trigonal NbMn8Ni3 in P3m1, trigonal by vdW-DF-C09 (remark: doubtful: it includes the strain energy of another functional's geometry) → formation energy 0.05 eV per atom
Sn2Zn5S7 in R3m by r²SCAN → formation energy -0.75 eV per atom
monoclinic Rh3Ni4 in C2/m, monoclinic by LAK (remark: doubtful: it includes the strain energy of another functional's geometry) → formation energy 0.14 eV per atom
In6N3As2Sb in Cm by r²SCAN → formation energy -0.03 eV per atom
trigonal SnPt2S2Se4 in P3m1, trigonal by vdW-DF (remark: doubtful: it includes the strain energy of another functional's geometry) → formation energy -0.27 eV per atom
HgAlSbSe in R3m by HSE → formation energy -0.39 eV per atom
AgSbTe2 in Cmmm by vdW-DF3-opt1 → formation energy 0.01 eV per atom; vs lab value: AgSbTe2 (Fm-3m): formation enthalpy = -44.5 kJ/mol (298 K, EMF)
CrTiNbN3 in I4mm by r²SCAN (remark: not the ground state; doubtful) → formation energy -1.26 eV per atom
ScMn2P2 in I4/mmm by r²SCAN (remark: doubtful: it relaxed to a cell whose proportions differ from the given one's by over 8%) → formation energy -0.88 eV per atom
tetragonal Rb2AuBr7 in I4/mmm, tetragonal by HSE → formation energy -0.92 eV per atom
triclinic C8H14O6S2 in P-1, triclinic by LDA (remark: doubtful: it includes the strain energy of another functional's geometry) → formation energy -0.60 eV per atom
tetragonal Mg2TiO4 in P4122, tetragonal by rSCAN (remark: doubtful: it includes the strain energy of another functional's geometry) → formation energy -3.22 eV per atom; vs lab value: Mg2TiO4 (alloy, Fd-3m): formation enthalpy = -2163 kJ/mol (298 K, quoted from thermochemical tables)
orthorhombic ZrSnSe4 in Imm2, orthorhombic by MS0 (remark: doubtful: it includes the strain energy of another functional's geometry) → formation energy -0.85 eV per atom
rhombohedral NaLiTiTeO6 in R3, rhombohedral by BEEF-vdW → formation energy -2.02 eV per atom
TiW3Co8 in P-4m2 by HSE (remark: doubtful: it includes the strain energy of another functional's geometry) → formation energy 0.07 eV per atom
HfMn2Ni9 in I4/mmm, I4/mmm order with 56% unlike pairs by GGA-PBEsol → formation energy -0.21 eV per atom